## low cristobalite (SiO2), +2% axial strain in the [110] direction
PBE+D3(BJ) results
calculated minimum direct energy gap: 5.480 eV
observed: unstrained SiO2 (P42/mnm): optical gap = 8.75 eV (single crystal, 290 K, optical absorption threshold)

## SiC7 [P-43m, #215], +2.4% (001) biaxial strain, out-of-plane dimension fixed
GW (G0W0@PBE) results
calculated minimum direct energy gap: 3.584 eV